First-principles data

1. SnGe2SiO8 (space group Pmmm): DFT (r2SCAN) volume 9.7 Å³/atom
2. WCrO6 (space group No. 74): vdW-DF-cx volume 14.3 Å³/atom
3. akimotoite (MgSiO3) (space group R-3): MACE-MPA-0 (machine-learned potential) volume 9.0 Å³/atom [measured: volume 8.75 Å³/atom (diffraction)]
4. InGa2Sb3 (space group No. 119): DFT (r2SCAN) volume 30.9 Å³/atom
5. AlBN2 (space group No. 156): PET-OMAD-S (machine-learned potential) volume 8.2 Å³/atom
6. AgAuPdSn (space group Pmn21): PET-OMat-S (machine-learned potential) volume 18.3 Å³/atom
7. zinc-blende ZnS: PET-OMAD-S+D3(BJ) (machine-learned potential) volume 18.7 Å³/atom [measured: volume 19.09 Å³/atom (diffraction)]
8. ordered NaTa0.5Nb0.5O3 (space group No. 146): MACE-MPA-0 (machine-learned potential) volume 12.4 Å³/atom
9. ordered Mg0.5Cd0.5O (space group No. 123): PET-MAD-S 1.6 (machine-learned potential) volume 11.5 Å³/atom
10. ordered GeSe0.5S0.5 (space group No. 26): rev-vdW-DF2 volume 22.2 Å³/atom
11. Mg3ZnCd2S3Se3 (space group No. 157): DFT (PBEsol) volume 24.3 Å³/atom
12. ZrCuSiP (space group No. 129): DFT (PBEsol) volume 14.9 Å³/atom
13. ordered CaMg0.5Cd0.5NI (space group No. 35): DFT (PBEsol) volume 25.5 Å³/atom
14. ordered Sn0.125Ge0.125Si0.75O2 (space group No. 12): rigid-ion Morse (force field) volume 8.9 Å³/atom
15. NiCuAl3 (space group No. 164): EAM (force field) volume 15.8 Å³/atom
16. ordered Cs2Na0.5Li0.5SbCl6 (space group No. 139): DFT (PBEsol) volume 29.7 Å³/atom
17. ordered Mg0.25Hg0.25Zn0.5S (space group No. 6): PET-OMAD-S (machine-learned potential) volume 21.4 Å³/atom
18. ordered Sn0.5Si0.25Ge0.25O2 (space group No. 1): r2SCAN+D3(BJ)-ATM volume 15.9 Å³/atom
19. Hf2Zr2Ni7Ge6 (space group No. 69): SevenNet-l3i5 (machine-learned potential) volume 14.2 Å³/atom
20. ordered Hf0.5Zr0.5S2 (space group No. 11): PET-OMAD-S (machine-learned potential) volume 19.3 Å³/atom
21. Sr2HfSnO6 (space group I4/m): DFT (PBEsol) volume 13.3 Å³/atom
22. ordered Mo0.75W0.25Se3 (space group No. 75): PBE+D3(BJ) volume 27.3 Å³/atom
23. ZrMoCN (space group No. 156): PET-OMat-S (machine-learned potential) volume 11.2 Å³/atom
24. Cs12Bi3Sb (space group No. 221): DFT (PBE) volume 53.2 Å³/atom